Calculated properties

Formula, Space group, Functional, Average volume per atom [Å^3/atom], measured
GaAs, -, DFT-PBE, 24.0, volume = 22.59 Å³/atom (diffraction)
rhombohedral GaLaO₃, R3̄c, SevenNet-l3i5 (machine-learned potential), 12.2, volume = 11.91 Å³/atom (diffraction)